Simulation summary

CuPd₃O₄ in Pmna, temperature: 300 by Boltzmann equation in PET-MAD, on a structure that the potential relaxed and DFT didn't => relative coherence contribution to the lattice thermal conductivity at 300 K (BTE, machine-learned potential) 1.00 %, four-phonon scattering fraction for heat-carrying phonons at 300 K (BTE, MLIP) 7.0 %, κ-weighted median phonon MFP (MLIP, BTE, 300 K) 108.5 nm, κ_lat (a axis, 300 K, MLIP-BTE) 37.31 W/m·K, MLIP-BTE κ_l ∥ b at 300 K 30.93 W/m·K, lattice thermal conductivity along the c axis at 300 K (BTE, MLIP) 40.05 W/m·K
ZrIrP in F4̄3m, temperature: 300 by Boltzmann equation in PET-MAD, on a structure that the potential relaxed and DFT didn't => relative coherence contribution to the lattice thermal conductivity at 300 K (BTE, machine-learned potential) 1.24 %, four-phonon scattering fraction for heat-carrying phonons at 300 K (BTE, MLIP) 5.1 %, κ-weighted median phonon MFP (MLIP, BTE, 300 K) 56.5 nm, κ_lat (a axis, 300 K, MLIP-BTE) 6.80 W/m·K, MLIP-BTE κ_l ∥ b at 300 K 6.80 W/m·K, lattice thermal conductivity along the c axis at 300 K (BTE, MLIP) 6.80 W/m·K
LaWN₃ in R3c, temperature: 300 by Boltzmann equation in PET-MAD, on a structure that the potential relaxed and DFT didn't => relative coherence contribution to the lattice thermal conductivity at 300 K (BTE, machine-learned potential) 4.84 %, four-phonon scattering fraction for heat-carrying phonons at 300 K (BTE, MLIP) 5.4 %, κ-weighted median phonon MFP (MLIP, BTE, 300 K) 35.8 nm, κ_lat (a axis, 300 K, MLIP-BTE) 9.72 W/m·K, MLIP-BTE κ_l ∥ b at 300 K 9.72 W/m·K, lattice thermal conductivity along the c axis at 300 K (BTE, MLIP) 8.39 W/m·K
Pr₂GeO₅ in P2₁/c, temperature: 300 by Boltzmann equation in PET-OMat, on a structure that the potential relaxed and DFT didn't => relative coherence contribution to the lattice thermal conductivity at 300 K (BTE, machine-learned potential) 31.85 %, four-phonon scattering fraction for heat-carrying phonons at 300 K (BTE, MLIP) 12.5 %, κ-weighted median phonon MFP (MLIP, BTE, 300 K) 6.3 nm, κ_lat (a axis, 300 K, MLIP-BTE) 1.28 W/m·K, MLIP-BTE κ_l ∥ b at 300 K 1.64 W/m·K, lattice thermal conductivity along the c axis at 300 K (BTE, MLIP) 1.64 W/m·K
TaBO₄ in I4₁/amd, temperature: 300 by Boltzmann equation in PET-MAD, on a structure that the potential relaxed and DFT didn't => relative coherence contribution to the lattice thermal conductivity at 300 K (BTE, machine-learned potential) 1.16 %, four-phonon scattering fraction for heat-carrying phonons at 300 K (BTE, MLIP) 2.9 %, κ-weighted median phonon MFP (MLIP, BTE, 300 K) 178.5 nm, κ_lat (a axis, 300 K, MLIP-BTE) 37.57 W/m·K, MLIP-BTE κ_l ∥ b at 300 K 37.57 W/m·K, lattice thermal conductivity along the c axis at 300 K (BTE, MLIP) 46.67 W/m·K
Cd₂AsI in I4̄2d, temperature: 300 by Boltzmann equation in PET-OMAD, on a structure that the potential relaxed and DFT didn't => relative coherence contribution to the lattice thermal conductivity at 300 K (BTE, machine-learned potential) 14.17 %, four-phonon scattering fraction for heat-carrying phonons at 300 K (BTE, MLIP) 36.8 %, κ-weighted median phonon MFP (MLIP, BTE, 300 K) 28.3 nm, κ_lat (a axis, 300 K, MLIP-BTE) 0.76 W/m·K, MLIP-BTE κ_l ∥ b at 300 K 0.76 W/m·K, lattice thermal conductivity along the c axis at 300 K (BTE, MLIP) 0.71 W/m·K
Cs2Li3GaO4 in Ibam, temperature: 300 by Boltzmann equation in PET-MAD, on a structure that the potential relaxed and DFT didn't => relative coherence contribution to the lattice thermal conductivity at 300 K (BTE, machine-learned potential) 12.90 %, four-phonon scattering fraction for heat-carrying phonons at 300 K (BTE, MLIP) 17.9 %, κ-weighted median phonon MFP (MLIP, BTE, 300 K) 12.4 nm, κ_lat (a axis, 300 K, MLIP-BTE) 6.21 W/m·K, MLIP-BTE κ_l ∥ b at 300 K 4.92 W/m·K, lattice thermal conductivity along the c axis at 300 K (BTE, MLIP) 1.99 W/m·K
AlRhO₃ in P6₃/mmc, temperature: 300 by Boltzmann equation in PET-MAD, on a structure that the potential relaxed and DFT didn't => relative coherence contribution to the lattice thermal conductivity at 300 K (BTE, machine-learned potential) 0.21 %, four-phonon scattering fraction for heat-carrying phonons at 300 K (BTE, MLIP) 2.6 %, κ-weighted median phonon MFP (MLIP, BTE, 300 K) 85.1 nm, κ_lat (a axis, 300 K, MLIP-BTE) 99.76 W/m·K, MLIP-BTE κ_l ∥ b at 300 K 99.76 W/m·K, lattice thermal conductivity along the c axis at 300 K (BTE, MLIP) 30.80 W/m·K
Ag₂ZnSiO₄ in P2₁/c, temperature: 300 by Boltzmann equation in PET-MAD, on a structure that the potential relaxed and DFT didn't => relative coherence contribution to the lattice thermal conductivity at 300 K (BTE, machine-learned potential) 46.52 %, four-phonon scattering fraction for heat-carrying phonons at 300 K (BTE, MLIP) 18.0 %, κ-weighted median phonon MFP (MLIP, BTE, 300 K) 2.9 nm, κ_lat (a axis, 300 K, MLIP-BTE) 1.00 W/m·K, MLIP-BTE κ_l ∥ b at 300 K 0.67 W/m·K, lattice thermal conductivity along the c axis at 300 K (BTE, MLIP) 0.74 W/m·K
NaCuO2 in C2/m, temperature: 300 by Boltzmann equation in PET-MAD, on a structure that the potential relaxed and DFT didn't => relative coherence contribution to the lattice thermal conductivity at 300 K (BTE, machine-learned potential) 1.52 %, four-phonon scattering fraction for heat-carrying phonons at 300 K (BTE, MLIP) 14.2 %, κ-weighted median phonon MFP (MLIP, BTE, 300 K) 25.0 nm, κ_lat (a axis, 300 K, MLIP-BTE) 5.95 W/m·K, MLIP-BTE κ_l ∥ b at 300 K 34.92 W/m·K, lattice thermal conductivity along the c axis at 300 K (BTE, MLIP) 7.87 W/m·K
PbCoSiO4 in P63, temperature: 300 by Boltzmann equation in PET-OMat, on a structure that the potential relaxed and DFT didn't => relative coherence contribution to the lattice thermal conductivity at 300 K (BTE, machine-learned potential) 69.32 %, four-phonon scattering fraction for heat-carrying phonons at 300 K (BTE, MLIP) 29.7 %, κ-weighted median phonon MFP (MLIP, BTE, 300 K) 3.1 nm, κ_lat (a axis, 300 K, MLIP-BTE) 0.54 W/m·K, MLIP-BTE κ_l ∥ b at 300 K 0.54 W/m·K, lattice thermal conductivity along the c axis at 300 K (BTE, MLIP) 0.68 W/m·K
KGa5Te8 in P2, temperature: 300 by Boltzmann equation in PET-MAD, on a structure that the potential relaxed and DFT didn't => relative coherence contribution to the lattice thermal conductivity at 300 K (BTE, machine-learned potential) 6.98 %, four-phonon scattering fraction for heat-carrying phonons at 300 K (BTE, MLIP) 9.0 %, κ-weighted median phonon MFP (MLIP, BTE, 300 K) 19.7 nm, κ_lat (a axis, 300 K, MLIP-BTE) 1.87 W/m·K, MLIP-BTE κ_l ∥ b at 300 K 1.90 W/m·K, lattice thermal conductivity along the c axis at 300 K (BTE, MLIP) 0.41 W/m·K
Cu₄TiTe₂Se₂ in P4̄m2, temperature: 300 by Boltzmann equation in PET-MAD, on a structure that the potential relaxed and DFT didn't => relative coherence contribution to the lattice thermal conductivity at 300 K (BTE, machine-learned potential) 5.01 %, four-phonon scattering fraction for heat-carrying phonons at 300 K (BTE, MLIP) 12.0 %, κ-weighted median phonon MFP (MLIP, BTE, 300 K) 64.9 nm, κ_lat (a axis, 300 K, MLIP-BTE) 2.71 W/m·K, MLIP-BTE κ_l ∥ b at 300 K 2.71 W/m·K, lattice thermal conductivity along the c axis at 300 K (BTE, MLIP) 2.62 W/m·K
CaPdO₂ in C2/m, temperature: 300 by Boltzmann equation in PET-MAD, on a structure that the potential relaxed and DFT didn't => relative coherence contribution to the lattice thermal conductivity at 300 K (BTE, machine-learned potential) 0.60 %, four-phonon scattering fraction for heat-carrying phonons at 300 K (BTE, MLIP) 4.8 %, κ-weighted median phonon MFP (MLIP, BTE, 300 K) 44.1 nm, κ_lat (a axis, 300 K, MLIP-BTE) 10.33 W/m·K, MLIP-BTE κ_l ∥ b at 300 K 37.33 W/m·K, lattice thermal conductivity along the c axis at 300 K (BTE, MLIP) 15.06 W/m·K
NaVO₂ in R3̄m, temperature: 300 by Boltzmann equation in PET-OMat, on a structure that the potential relaxed and DFT didn't => relative coherence contribution to the lattice thermal conductivity at 300 K (BTE, machine-learned potential) 3.18 %, four-phonon scattering fraction for heat-carrying phonons at 300 K (BTE, MLIP) 10.1 %, κ-weighted median phonon MFP (MLIP, BTE, 300 K) 9.4 nm, κ_lat (a axis, 300 K, MLIP-BTE) 11.79 W/m·K, MLIP-BTE κ_l ∥ b at 300 K 11.79 W/m·K, lattice thermal conductivity along the c axis at 300 K (BTE, MLIP) 5.89 W/m·K
WSi₄O₁₁ in I4, temperature: 300 by Boltzmann equation in PET-MAD, on a structure that the potential relaxed and DFT didn't => relative coherence contribution to the lattice thermal conductivity at 300 K (BTE, machine-learned potential) 38.78 %, four-phonon scattering fraction for heat-carrying phonons at 300 K (BTE, MLIP) 22.9 %, κ-weighted median phonon MFP (MLIP, BTE, 300 K) 2.7 nm, κ_lat (a axis, 300 K, MLIP-BTE) 1.58 W/m·K, MLIP-BTE κ_l ∥ b at 300 K 1.58 W/m·K, lattice thermal conductivity along the c axis at 300 K (BTE, MLIP) 1.91 W/m·K
Cu3CdO4 in Pm-3n, temperature: 300, grain: 50 by Boltzmann equation in PET-OMat, on a structure that the potential relaxed and DFT didn't => relative coherence contribution to the lattice thermal conductivity at 300 K (BTE, machine-learned potential) 10.64 %, four-phonon scattering fraction for heat-carrying phonons at 300 K (BTE, MLIP) 6.4 %, κ-weighted median phonon MFP (MLIP, BTE, 300 K) 19.5 nm, κ_lat (a axis, 300 K, MLIP-BTE) 5.76 W/m·K, MLIP-BTE κ_l ∥ b at 300 K 5.76 W/m·K, lattice thermal conductivity along the c axis at 300 K (BTE, MLIP) 5.76 W/m·K
Mg₂CdAs₂ in I4₁/acd, temperature: 300 by Boltzmann equation in PET-MAD, on a structure that the potential relaxed and DFT didn't => relative coherence contribution to the lattice thermal conductivity at 300 K (BTE, machine-learned potential) 27.24 %, four-phonon scattering fraction for heat-carrying phonons at 300 K (BTE, MLIP) 6.5 %, κ-weighted median phonon MFP (MLIP, BTE, 300 K) 93.3 nm, κ_lat (a axis, 300 K, MLIP-BTE) 0.90 W/m·K, MLIP-BTE κ_l ∥ b at 300 K 0.90 W/m·K, lattice thermal conductivity along the c axis at 300 K (BTE, MLIP) 0.98 W/m·K
Ag2MgSnTe4 in I-4, temperature: 300 by Boltzmann equation in PET-MAD, on a structure that the potential relaxed and DFT didn't => relative coherence contribution to the lattice thermal conductivity at 300 K (BTE, machine-learned potential) 5.31 %, four-phonon scattering fraction for heat-carrying phonons at 300 K (BTE, MLIP) 23.3 %, κ-weighted median phonon MFP (MLIP, BTE, 300 K) 68.1 nm, κ_lat (a axis, 300 K, MLIP-BTE) 1.34 W/m·K, MLIP-BTE κ_l ∥ b at 300 K 1.34 W/m·K, lattice thermal conductivity along the c axis at 300 K (BTE, MLIP) 1.28 W/m·K
TlCuO in I4/m, temperature: 300 by Boltzmann equation in PET-MAD, on a structure that the potential relaxed and DFT didn't => relative coherence contribution to the lattice thermal conductivity at 300 K (BTE, machine-learned potential) 19.64 %, four-phonon scattering fraction for heat-carrying phonons at 300 K (BTE, MLIP) 31.3 %, κ-weighted median phonon MFP (MLIP, BTE, 300 K) 9.4 nm, κ_lat (a axis, 300 K, MLIP-BTE) 0.67 W/m·K, MLIP-BTE κ_l ∥ b at 300 K 0.67 W/m·K, lattice thermal conductivity along the c axis at 300 K (BTE, MLIP) 0.80 W/m·K
Ga₃Al₅O₁₂ in Pm, temperature: 300 by Boltzmann equation in PET-MAD, on a structure that the potential relaxed and DFT didn't => relative coherence contribution to the lattice thermal conductivity at 300 K (BTE, machine-learned potential) 2.51 %, four-phonon scattering fraction for heat-carrying phonons at 300 K (BTE, MLIP) 3.2 %, κ-weighted median phonon MFP (MLIP, BTE, 300 K) 53.2 nm, κ_lat (a axis, 300 K, MLIP-BTE) 13.30 W/m·K, MLIP-BTE κ_l ∥ b at 300 K 28.56 W/m·K, lattice thermal conductivity along the c axis at 300 K (BTE, MLIP) 16.53 W/m·K
ZnWN₂ in P6₃mc, temperature: 300 by Boltzmann equation in PET-MAD, on a structure that the potential relaxed and DFT didn't => relative coherence contribution to the lattice thermal conductivity at 300 K (BTE, machine-learned potential) 0.46 %, four-phonon scattering fraction for heat-carrying phonons at 300 K (BTE, MLIP) 7.3 %, κ-weighted median phonon MFP (MLIP, BTE, 300 K) 40.6 nm, κ_lat (a axis, 300 K, MLIP-BTE) 32.25 W/m·K, MLIP-BTE κ_l ∥ b at 300 K 32.25 W/m·K, lattice thermal conductivity along the c axis at 300 K (BTE, MLIP) 10.34 W/m·K
YIn₄GaN₆ in R3m, temperature: 300, grain: 50 by Boltzmann equation in PET-MAD, on a structure that the potential relaxed and DFT didn't => relative coherence contribution to the lattice thermal conductivity at 300 K (BTE, machine-learned potential) 2.00 %, four-phonon scattering fraction for heat-carrying phonons at 300 K (BTE, MLIP) 5.0 %, κ-weighted median phonon MFP (MLIP, BTE, 300 K) 187.5 nm, κ_lat (a axis, 300 K, MLIP-BTE) 21.50 W/m·K, MLIP-BTE κ_l ∥ b at 300 K 21.50 W/m·K, lattice thermal conductivity along the c axis at 300 K (BTE, MLIP) 23.11 W/m·K
MgCd₂As₂ in Ibca, temperature: 300 by Boltzmann equation in PET-MAD, on a structure that the potential relaxed and DFT didn't => relative coherence contribution to the lattice thermal conductivity at 300 K (BTE, machine-learned potential) 38.10 %, four-phonon scattering fraction for heat-carrying phonons at 300 K (BTE, MLIP) 15.6 %, κ-weighted median phonon MFP (MLIP, BTE, 300 K) 35.9 nm, κ_lat (a axis, 300 K, MLIP-BTE) 0.68 W/m·K, MLIP-BTE κ_l ∥ b at 300 K 0.66 W/m·K, lattice thermal conductivity along the c axis at 300 K (BTE, MLIP) 0.56 W/m·K
sulvanite-type Cu₃VSe₄, temperature: 300, grain: 50 by Boltzmann equation in PET-MAD, on a structure that the potential relaxed and DFT didn't => relative coherence contribution to the lattice thermal conductivity at 300 K (BTE, machine-learned potential) 1.47 %, four-phonon scattering fraction for heat-carrying phonons at 300 K (BTE, MLIP) 12.2 %, κ-weighted median phonon MFP (MLIP, BTE, 300 K) 122.5 nm, κ_lat (a axis, 300 K, MLIP-BTE) 6.74 W/m·K, MLIP-BTE κ_l ∥ b at 300 K 6.74 W/m·K, lattice thermal conductivity along the c axis at 300 K (BTE, MLIP) 6.74 W/m·K [measured: thermal conductivity 3.7 W/(m K) (polycrystal, 323 K)]
PbBiMnO₄ in P2₁/c, temperature: 300 by Boltzmann equation in PET-OMat, on a structure that the potential relaxed and DFT didn't => relative coherence contribution to the lattice thermal conductivity at 300 K (BTE, machine-learned potential) 29.72 %, four-phonon scattering fraction for heat-carrying phonons at 300 K (BTE, MLIP) 13.1 %, κ-weighted median phonon MFP (MLIP, BTE, 300 K) 13.1 nm, κ_lat (a axis, 300 K, MLIP-BTE) 1.00 W/m·K, MLIP-BTE κ_l ∥ b at 300 K 0.88 W/m·K, lattice thermal conductivity along the c axis at 300 K (BTE, MLIP) 1.07 W/m·K
LiMgCuSn in F4̄3m, temperature: 300 by Boltzmann equation in PET-MAD, on a structure that the potential relaxed and DFT didn't => relative coherence contribution to the lattice thermal conductivity at 300 K (BTE, machine-learned potential) 6.10 %, four-phonon scattering fraction for heat-carrying phonons at 300 K (BTE, MLIP) 13.2 %, κ-weighted median phonon MFP (MLIP, BTE, 300 K) 8.7 nm, κ_lat (a axis, 300 K, MLIP-BTE) 3.45 W/m·K, MLIP-BTE κ_l ∥ b at 300 K 3.45 W/m·K, lattice thermal conductivity along the c axis at 300 K (BTE, MLIP) 3.45 W/m·K
Cs2Rb3SiBiAs2 in P21/m, temperature: 300 by Boltzmann equation in PET-MAD, on a structure that the potential relaxed and DFT didn't => relative coherence contribution to the lattice thermal conductivity at 300 K (BTE, machine-learned potential) 23.64 %, four-phonon scattering fraction for heat-carrying phonons at 300 K (BTE, MLIP) 15.4 %, κ-weighted median phonon MFP (MLIP, BTE, 300 K) 13.3 nm, κ_lat (a axis, 300 K, MLIP-BTE) 0.33 W/m·K, MLIP-BTE κ_l ∥ b at 300 K 0.47 W/m·K, lattice thermal conductivity along the c axis at 300 K (BTE, MLIP) 0.35 W/m·K
AgV₄O₁₀F in Fmm2, temperature: 300 by Boltzmann equation in PET-MAD, on a structure that the potential relaxed and DFT didn't => relative coherence contribution to the lattice thermal conductivity at 300 K (BTE, machine-learned potential) 41.00 %, four-phonon scattering fraction for heat-carrying phonons at 300 K (BTE, MLIP) 21.0 %, κ-weighted median phonon MFP (MLIP, BTE, 300 K) 1.4 nm, κ_lat (a axis, 300 K, MLIP-BTE) 2.04 W/m·K, MLIP-BTE κ_l ∥ b at 300 K 0.62 W/m·K, lattice thermal conductivity along the c axis at 300 K (BTE, MLIP) 1.37 W/m·K
Tl2PbVO4 in P21/m, temperature: 300 by Boltzmann equation in PET-OMat, on a structure that the potential relaxed and DFT didn't => relative coherence contribution to the lattice thermal conductivity at 300 K (BTE, machine-learned potential) 28.04 %, four-phonon scattering fraction for heat-carrying phonons at 300 K (BTE, MLIP) 16.4 %, κ-weighted median phonon MFP (MLIP, BTE, 300 K) 9.4 nm, κ_lat (a axis, 300 K, MLIP-BTE) 0.75 W/m·K, MLIP-BTE κ_l ∥ b at 300 K 1.33 W/m·K, lattice thermal conductivity along the c axis at 300 K (BTE, MLIP) 0.42 W/m·K
Tl₄Al₃Si₃O₁₂Cl in P4̄3n, temperature: 300 by Boltzmann equation in PET-MAD, on a structure that the potential relaxed and DFT didn't => relative coherence contribution to the lattice thermal conductivity at 300 K (BTE, machine-learned potential) 35.24 %, four-phonon scattering fraction for heat-carrying phonons at 300 K (BTE, MLIP) 14.0 %, κ-weighted median phonon MFP (MLIP, BTE, 300 K) 2.9 nm, κ_lat (a axis, 300 K, MLIP-BTE) 1.59 W/m·K, MLIP-BTE κ_l ∥ b at 300 K 1.59 W/m·K, lattice thermal conductivity along the c axis at 300 K (BTE, MLIP) 1.59 W/m·K
AgGaGe₂P₄ in I4̄, temperature: 300, grain: 50 by Boltzmann equation in PET-MAD, on a structure that the potential relaxed and DFT didn't => relative coherence contribution to the lattice thermal conductivity at 300 K (BTE, machine-learned potential) 0.66 %, four-phonon scattering fraction for heat-carrying phonons at 300 K (BTE, MLIP) 10.7 %, κ-weighted median phonon MFP (MLIP, BTE, 300 K) 155.7 nm, κ_lat (a axis, 300 K, MLIP-BTE) 13.62 W/m·K, MLIP-BTE κ_l ∥ b at 300 K 13.62 W/m·K, lattice thermal conductivity along the c axis at 300 K (BTE, MLIP) 11.27 W/m·K